First-principles data

Crystal & Symmetry & System & experimental value & Functional & Remark & Result \\
\hline
NbScSr$_{2}$O$_{6}$ & R-3, No. 148 & - & - & LDA & doubtful: it includes the strain energy of another functional's geometry & energy of formation -3.53 eV per atom \\
YZrSb2 & R-3m & - & - & PBEsol & without LO-TO splitting & top optical phonon 204 cm⁻¹ \\
AlYSc$_{2}$N$_{4}$ & P4mm, No. 99 & lattice parameters set to Sc$_{2}$InAlN$_{4}$ values & - & HISS & - & theoretical band gap 1.44 eV \\
Ir$_{3}$Ni & Pm-3m, No. 221 & - & - & r2SCAN & - & lowest optical phonon at the zone centre (negative if imaginary) 116.1 cm⁻¹ \\
PtPdAgSi & P4mm & - & - & PET-OMat-S (machine-learned potential) & without LO-TO splitting & top optical phonon 329 cm⁻¹ \\
B3 BeS & - & pressure: 4.5 GPa & - & MACE-MPA-0 (machine-learned potential) & - & volume 13.9 Å³ per atom \\
L12 Cu$_{3}$Al & Pm-3m, No. 221 & - & - & SevenNet-0 (machine-learned potential) & - & lowest optical phonon at the zone centre (negative if imaginary) 129.2 cm⁻¹ \\
Zr2SSeTe2 & P3m1, No. 156 & pressurized to 1.5 GPa & - & rVV10 & - & volume 26.8 Å³ per atom \\
MgCaScIn & F-43m & - & - & PET-OMAD-S (machine-learned potential) & - & longitudinal speed of sound in a polycrystal 4.556 km/s; transverse speed of sound in a polycrystal 2.577 km/s; elastic Debye temperature 293.6 K \\
Hg$_{4}$Mg$_{2}$Se$_{5}$S & Cm, No. 8 & - & - & PBEsol & - & shear modulus (Hill average) 14.15 GPa; Young's modulus (Hill average) 38.83 GPa; highest zone-centre vibration of the computed cell 335.9 cm⁻¹; energy of mixing from MgHg2S3 and MgHg2Se3 in the Cmc21 structure -4.410 meV/atom; Poisson's ratio (Hill average) 0.372; longitudinal speed of sound in a polycrystal 3.272 km/s \\
NaTlSe2 & R3m & on the lattice of NaInSe2 & - & r2SCAN0 & - & theoretical band gap 1.70 eV \\
Ag4TeS7 & P1 & +3.6% biaxial strain in the (001) plane & - & PBEsol & doubtful & mean electronic relative permittivity 9.553; long-wavelength refractive index (mean over directions) 3.091 \\
Pd$_{2}$HfMg & Fm-3m, No. 225 & - & - & PBEsol & - & elastic constant C44 60.67 GPa; Poisson's ratio (Hill average) 0.360; longitudinal speed of sound in a polycrystal 4.420 km/s; transverse speed of sound in a polycrystal 2.067 km/s; elastic Debye temperature 271.4 K \\
Cd2ZnSeTe2 & I-4m2 & - & - & HSE06 & - & theoretical band gap 1.48 eV \\
AgW$_{2}$Ta$_{2}$ & I4/mmm, No. 139 & - & - & MACE-MPA-0 (machine-learned potential) & doubtful: it relaxed to a cell whose proportions differ from the given one's by over 8%; without LO-TO splitting & top optical phonon 157 cm⁻¹ \\
Cu$_{2}$GeS$_{3}$ & Imm2, No. 44 & under uniaxial strain of -2.25% in the [010] direction, other dimensions fixed & unstrained Cu2GeS3 (Cc): band gap 1.59 eV (exciton photoluminescence) & PBEsol & - & theoretical band gap 0.00 eV \\